Simulation summary

Na<sub>2</sub>SO<sub>3</sub> in P-3, #147 | RPBE | volume per atom 14.8 Å³/atom [lab value: volume = 13.10 Å³/atom (diffraction)]